DFT results

Calculations on SnCo2Cu [P4/mmm, #123] with vdW-DF2 yield a volume of 14.5 Å³/atom.

Calculations on niobium(IV) sulfide [R-3m, #166] with mTASK yield a density of states within about 0.4 eV of the Fermi level of 0.485 states/eV per atom.

Calculations on Fe3MnZr2Hf2 [P4mm, #99] ((2,2) superlattice) with DFT (r2SCAN) yield a density of states within about 0.4 eV of the Fermi level of 1.010 states/eV per atom, a spin polarisation near the Fermi level of -43.39 % and a largest spin moment on one atom of 2.888 μB.

With optB88-vdW, we obtain for Al4Ru6WTi [Pmmm, #47] ((1,1) superlattice) a density of states within about 0.4 eV of the Fermi level of 0.493 states/eV per atom.

Calculations on Ru5Cr [P4/mmm, #123] with DFT (r2SCAN) yield a density of 11.61 g/cm³, a mean distance to the nearest neighbour of 2.629 Å, a lattice constant a of 2.668 Å, a lattice constant c of 11.19 Å and a mean distance from Ru to its 12 nearest neighbours of 2.667 Å.

Calculations on SrSe2Te [P-421m, #113] with MACE-MPA-0 (machine-learned potential) yield an elastic constant C44 of 8.02 GPa, a highest zone-centre vibration of the computed cell of 189.6 cm⁻¹, a Poisson's ratio (Hill average) of 0.328, a longitudinal speed of sound in a polycrystal of 2.915 km/s, a transverse speed of sound in a polycrystal of 1.476 km/s and an elastic Debye temperature of 160.8 K.

In the lab, AgLi2Sb (F-43m) shows a volume of 17.83 Å³/atom (diffraction). Calculations on AgLi2Sb [F-43m, #216] with DFT (r2SCAN) yield a volume of 18.0 Å³/atom.

With WC, we obtain for UCaSi4 [I-4m2, #119] ((1,1) superlattice) a calculated band gap of 0.00 eV.

Calculations on ZrTiTaVN2 [Pmm2] (1 + 1 superlattice) with DFT (PBEsol) yield a density of states within about 0.4 eV of the Fermi level of 0.508 states/eV per atom.

Calculations on InAlSe2 [Pmmm, #47] ((3,3) superlattice) with DFT (PBEsol) yield a density of states within about 0.4 eV of the Fermi level of 0.298 states/eV per atom.

Calculations on Ti2SeS [P-3m1, #164] ((4,4) superlattice) with hybrid DFT (HSE06) yield a volume of 15.5 Å³/atom.

Calculations on MgAgCa2 [P21/m, #11] with vdW-DF-cx yield a formation energy of -0.18 eV/atom.